According to DFT (PBEsol), ordered Sn0.875Si0.125 (No. 160) (-0.75% biaxial strain in the (11-20) plane) has a computed band gap of 0.0 eV.
At the HSE06 hybrid DFT level, As2 Ga3 In1 P1 Sb1 (No. 6) shows a computed band gap of 0.3 eV.
According to DD-RSH-CAM+SOC, Br3 Cl3 Rb2 Te1 (No. 8) has a computed band gap of 3.7 eV.
As measured, CdSnAs2 (I-42d) has a band gap of 0.26 eV (chalcopyrite, 298 K). According to PBEsol+D3, chalcopyrite CdSnAs2 has a computed band gap of 0.0 eV.
In the lab, unstrained V2O5 (Pmmn) shows a band gap of 2.1 eV. According to HSE06 hybrid DFT, high-pressure delta-V2O5 (+4.5% biaxial strain in the (010) plane) has a computed band gap of 2.6 eV.
According to HSE06 hybrid DFT, Al1 Ru1 Ti1 (No. 107) (+4.5% shear strain between [110] and [001]) has a computed band gap of 0.0 eV.
At the B1WC level, Mg3 Mo1 P4 (No. 31) (-1% uniaxial strain along [100]) shows a computed band gap of 1.5 eV.
At the r2SCAN meta-GGA level, Ag2AuTlTiO4 (P-42m) shows a computed band gap of 0.6 eV.
At the r2SCAN meta-GGA level, Na3 P1 Te4 (No. 217) (remark: doubtful: the gap is so narrow that the bands may be crossed or inverted) shows a computed band gap of 0.0 eV.
At the HSEsol level, Mg1 Mn3 S1 Se1 Te2 (No. 6) (on the lattice of MgCd3SeSTe2) shows a computed band gap of 1.4 eV.
At the HSEsol level, C1 Fe1 La1 (No. 129) shows a computed band gap of 0.0 eV.
At the HSE06 hybrid DFT level, Nb1 W1 Zr1 (No. 74) shows a computed band gap of 0.0 eV.
At the HSE06 hybrid DFT level, ordered In0.6Ga0.4As (No. 160) (+3% biaxial strain in the (0001) plane, other dimensions held) shows a computed band gap of 0.2 eV.
According to WC, Al3 Ru5 (No. 187) has a computed band gap of 0.0 eV.
At the DFT (PBEsol) level, SrO2 (Cmcm) shows a computed band gap of 2.6 eV.
Experiment gives Zn2TaN3 (alloy, P63mc) a band gap of 2.4 eV (film, UV-Vis absorption). According to AM05, Zn2TaN3 (Cmc21) has a computed band gap of 2.3 eV.
According to optB88-vdW, Al2 As2 Ca1 (No. 166) has a computed band gap of 0.3 eV.
According to DFT-LDA, Co2TaSi2 (I4/mmm) has a computed band gap of 0.0 eV.
According to r2SCAN meta-GGA, Pd1 Rb2 Te2 (No. 71) has a computed band gap of 0.8 eV.
At the BLYP level, rock-salt BaTe (No. 225) (at 0.5 GPa) shows a computed band gap of 1.6 eV.
At the r2SCANh level, half-Heusler YPdSb (No. 216) shows a computed band gap of 0.6 eV.
According to rSCAN, Au2 Pt1 (No. 63) has a computed band gap of 0.0 eV.
At the r2SCAN meta-GGA level, RbCu3TeSe (P3m1) shows a computed band gap of 1.3 eV.
According to DFT (PBEsol), Cd2SnSiP4 (I-4) (+2.4% biaxial strain in the (110) plane) has a computed band gap of 0.8 eV.